DFT results

At the r2SCAN+rVV10 level, Ba2GeTe2Se2 in Pnma shows a volume of 34.8 Å³/atom. Experiment gives Ba2GeTe2Se2 (P21/m) a volume of 33.13 Å³/atom (diffraction).